DFT results

Ta5NbN6 (Cm) by PBE (remark: doubtful) -> electronic DOS in a window of about ±0.4 eV centered on the Fermi energy 0.113 states/eV per atom
antifluorite K2Se (Fm-3m), (111) surface, 4.3 Å film by PBE -> valence band maximum below the vacuum level 3.27 eV
Fe3CoNi4 (Pm, monoclinic) by PBE (remark: doubtful: it includes the strain energy of another functional's geometry) -> formation enthalpy 0.01 eV/atom
Fe3Sn, (0001)-oriented slab, ca. 8 Å thick, outermost tin exchanged for gallium by r2SCAN -> workfunction 4.68 eV
β-brass (CuZn) by PBE+D3(BJ) -> electronic DOS in a window of about ±0.2 eV centered on the Fermi energy 0.242 states/eV per atom, mean magnitude of the group velocity on the Fermi surface 13.61 10⁵ m/s
SnSiGe2 (P-4m2, tetragonal), As atom occupying a Ge lattice site, 1-in-16 replacement by AM05 (remark: doubtful: it includes the strain energy of another functional's geometry) -> substitution energy E_sub 0.31 eV
Cd2Zn2S3Te (P3m1, trigonal) by r2SCAN -> formation enthalpy -0.70 eV/atom
MgZn4Te5 (R3m, rhombohedral) by WC (remark: doubtful: it includes the strain energy of another functional's geometry) -> formation enthalpy -0.36 eV/atom
α-PbO2-type SnO2 (Pbcn, orthorhombic), neutral Sn self-interstitial, 48-atom supercell by BLYP -> calculated widest band gap in the vicinity of the Fermi level 0.843 eV, calculated HOMO-LUMO gap 0.000 eV [experiment: SnO2 (Pbcn): band gap = 3.74 eV (film, optical transmission)]
Fe3CoPdNi (P4mm, tetragonal), Al atom occupying a Fe lattice site (site 5 of 6), x_Al = 16.7% by PBEsol -> electronic DOS in a window of about ±0.4 eV centered on the Fermi energy 0.888 states/eV per atom, spin polarization near the Fermi level -51.69 %, net spin magnetic moment per cell 17.84 Bohr magnetons, largest local magnetic moment (spin contribution) 2.895 Bohr magnetons
TiO2, (110) film, about 12 Å thick, with Se for the outermost O by HSEsol -> calculated band-gap energy 0.00 eV
Ni (Fm-3m, cubic), (111)-oriented surface, 8.0 Å thick film by PBEsol -> nearest-neighbor distance averaged over all atoms 2.431 Å, z_max − z_min of the slab's atomic positions 5.949 Å, smallest interatomic separation 2.431 Å
rock-salt NiO, (001)-oriented surface, 10.2 Å thick film by PBEsol (remark: not the ground state) -> E_surf 0.48 J/m^2
Sn3CuO4 (P4mm), neutral O vacancy (next to 2 Cu), 32-atom cell, from the pure elements by MACE-MPA-0 (machine-learned potential) (remark: doubtful: it includes the strain energy of another functional's geometry) -> energy of formation 2.47 eV
willemite-II Si3N4 (I-43d), neutral N vacancy, 28-atom cell, N-rich by PBE (remark: doubtful: it includes the strain energy of another functional's geometry) -> energy of formation 4.95 eV
MoCoSi (F-43m, cubic), (110)-oriented surface, 9.7 Å thick film by PBEsol -> total magnetic moment per atom 0.00 μB per atom
ZnSiN2 (P3m1, trigonal) by PET-OMAD-S (machine-learned potential) -> bulk modulus 182 GPa
ZrB12 (Fm-3m, cubic), (001)-oriented surface, 7.4 Å thick film by PBEsol -> electronic DOS in a window of about ±0.2 eV centered on the Fermi energy 0.223 states/eV per atom
Cd4STe2Se (Pmm2, orthorhombic) by Stillinger-Weber (force field) -> bulk modulus 48 GPa
CoGa3 (P42/mnm), (100) surface, 15.7 Å film by LDA -> workfunction 4.55 eV
TaNbC2 (P4/mmm, tetragonal) by r2SCAN+D3(BJ) -> frequency of the lowest Γ-point optical mode (negative values denote imaginary frequencies) 184.3 cm⁻¹
NbIrSi (Pnma, orthorhombic), (001)-oriented surface, 3.6 Å thick film by revPBE (remark: doubtful: it includes the strain energy of another functional's geometry) -> E_surf 2.53 J/m^2
HfZrCN (R3m, rhombohedral), Mo atom occupying a Hf lattice site, 1-in-7 replacement by PBE -> length of lattice vector a 3.260 Å, c 16.00 Å, ⟨d⟩ from the doped site to its 6 NNs 2.300 Å, atomic volume change ΔΩ/Ω_0 -1.059 %
NiAs-type PdSb by PET-OMAD-S (machine-learned potential) -> mean atomic volume 20.2 Å3/atom [experiment: volume = 20.10 Å³/atom (diffraction)]